aluminium nitride
functional: HSE
theoretical smallest valence-to-conduction band gap at the same k-point: 5.866 eV
experiment: band gap = 6.02 eV (wurtzite, 298 K)

tetragonal In5AlN6 in P-4m2, no. 115, biaxial ε_∥ = +2.25%, (001) plane
functional: GGA-PBEsol
energy relative to the unstrained structure: 6.128 meV atom⁻¹
mean in-plane stress σ_∥ (positive = tensile): 3.076 GPa

tetragonal PbRu2SnO6 in P4/mmm, no. 123, 8 GPa
functional: LDA
remark: doubtful: the k-mesh, or the interpolation on it, may be too coarse
density of states within about 0.2 eV of the Fermi energy: 0.915 states/eV per atom

purple gold (AuAl2), uniaxial [001] strain of +1.5%
functional: EAM (force field)
cell volume per atom: 20 A^3/atom
experiment: unstrained AuAl2 (Fm-3m): volume = 18.00 Å³/atom (diffraction)

tetragonal ThCu2Pb2 in P4/nmm, no. 129
functional: LDA
density of states within about 0.2 eV of the Fermi energy: 0.340 states/eV per atom

rock-salt CsCl in Fm-3m, +2% uniaxial strain along [110]
functional: GGA-PBEsol
low-frequency dielectric constant: 6
experiment: unstrained CsCl (phase not stated): static permittivity = 7.2 (single crystal, low frequency)

BaCaCd2Si2 in Pmm2
functional: GGA-PBEsol
remark: doubtful
cell length b: 4.629 Å
c-axis lattice parameter: 7.699 Å
⟨d⟩ from the Cd site to its 3 NNs: 2.570 Å

monoclinic InGa2AlO6 in Cm, no. 8, biaxial ε_∥ = +2%, (010) plane
functional: GGA-PBE
first-shell Al bond distance (max.): 1.835 Å
ε_zz (z normal to the (010) plane): -1.074 %

orthorhombic SnGeSi in Imm2, no. 44, biaxial ε_∥ = +1.6%, (100) plane
functional: SCAN
density of states within about 0.2 eV of the Fermi energy: 0.085 states/eV per atom

tetragonal PbZrO2Se in P4/mmm, no. 123, 7.5 GPa
functional: GGA-PBE
lowest zone-centre optic mode frequency (negative when imaginary): -176.2 1/cm

orthorhombic Cd3Se2Te in Cmc21, no. 36, uniaxial [100] strain of -3.6%
functional: GGA-PBEsol
remark: without LO-TO splitting
highest-frequency Γ mode without LO–TO splitting: 190 1/cm

B2 CuPd in Pm-3m, no. 221, biaxial ε_∥ = +2%, (001) plane
functional: revPBE
remark: doubtful
density of states within about 0.2 eV of the Fermi energy: 0.698 states/eV per atom
mean in-plane stress σ_∥ (positive = tensile): 1.649 GPa

rhombohedral Ge3C in R3m, no. 160
functional: GFN1-xTB (tight binding)
cell volume per atom: 19 A^3/atom

GeSi3 in P-4m2, +3% biaxial strain in the (100) plane, other dimensions held
functional: GGA-PBE
energy relative to the unstrained structure: 22.95 meV atom⁻¹
mean in-plane stress σ_∥ (positive = tensile): 5.410 GPa

Ge2SSe in P4/mmm
functional: r2SCAN+rVV10
remark: doubtful: it includes the strain energy of another functional's geometry
heat of formation: -0.2 eV per atom

rhombohedral ZnHgTe2 in R3m, no. 160, biaxial ε_∥ = +2%, (0001) plane
functional: LDA
cell volume per atom: 31 A^3/atom

Cs3MnCu2F9 in P4/mmm
functional: PBE+U
cell volume per atom: 16 A^3/atom

chalcopyrite copper aluminium disulphide in I-42d, no. 122
functional: SevenNet-l3i5 (machine-learned potential)
heat of formation: -0.8 eV per atom

monoclinic Sc2InAlO6 in Cm, no. 8
functional: GGA-PBEsol
cell volume per atom: 11 A^3/atom

monoclinic Li5AgCl6 in C2/m, no. 12, biaxial ε_∥ = +2%, (010) plane
functional: PET-OMAD-S+D3(BJ) (machine-learned potential)
cell volume per atom: 17 A^3/atom

tetragonal La2ScFeO6 in P4/mmm, no. 123, 9 GPa
functional: TPSS
density of states within about 0.2 eV of the Fermi energy: 0.372 states/eV per atom
degree of spin polarisation around E_F: -81.31 %
maximum atom-resolved spin moment: 1.964 μ_B

rhombohedral Sn6GeSi9 in R3m, no. 160, uniaxial [11-20] strain of -1%
functional: GGA-PBE
cell volume per atom: 26 A^3/atom

tetragonal Ca2YCP in P4/mmm, no. 123
functional: GGA-PBEsol
heat of formation: -0.5 eV per atom

forsterite (dimagnesium silicate) in Pnma, no. 62, uniaxial [100] strain of -0.8%
functional: GGA-PBEsol
cell volume per atom: 10 A^3/atom
experiment: unstrained Mg2SiO4 (Pnma): volume = 10.37 Å³/atom (295 K, diffraction)

orthorhombic RbCrNb2O7 in Pmc21, no. 26
functional: r²SCAN
maximum atom-resolved spin moment: 2.940 μ_B

corundum-type In2O3 in R-3c, -2.4% biaxial strain in the (0001) plane, other dimensions held
functional: HSE06@PBE
theoretical smallest valence-to-conduction band gap at the same k-point: 2.972 eV
experiment: In2O3 (Ia-3): optical gap = 3.75 eV (undoped)

monoclinic MoMn2BiO8 in C2/m, no. 12
functional: r²SCAN
maximum atom-resolved spin moment: 3.900 μ_B

Al5P2As2Sb in I-4m2
functional: GFN1-xTB (tight binding)
lowest zone-centre optic mode frequency (negative when imaginary): 10.58 1/cm

orthorhombic NbTa5IrPt in Pmm2, no. 25, biaxial ε_∥ = +1%, (100) plane
functional: PET-MAD-S 1.6 (machine-learned potential)
cell volume per atom: 17 A^3/atom

Ru4GeSi3 in R3, +1% biaxial strain in the (0001) plane
functional: PET-OMat-S (machine-learned potential)
energy relative to the unstrained structure: 3.203 meV atom⁻¹
mean in-plane stress σ_∥ (positive = tensile): 3.699 GPa

monoclinic Sn5Si3C2 in Cm, no. 8
functional: GGA-PBE
density of states within about 0.2 eV of the Fermi energy: 0.357 states/eV per atom

hexagonal Nb2S3Se in P-6m2, no. 187
functional: r2SCAN+rVV10
remark: doubtful
density of states within about 0.4 eV of the Fermi energy: 0.673 states/eV per atom